DFT results

Q: What does r²SCAN+D3(BJ) give for NbPt3S3Se5 (P3m1, No. 156)?
A: The mean atomic volume is 20.7 Å^3/atom.

Task: estimate the PBEsol result for sinoite (Si2N2O).
Answer: mean atomic volume 12.0 Å^3/atom
In the lab, it shows a volume of 11.81 Å³/atom (diffraction).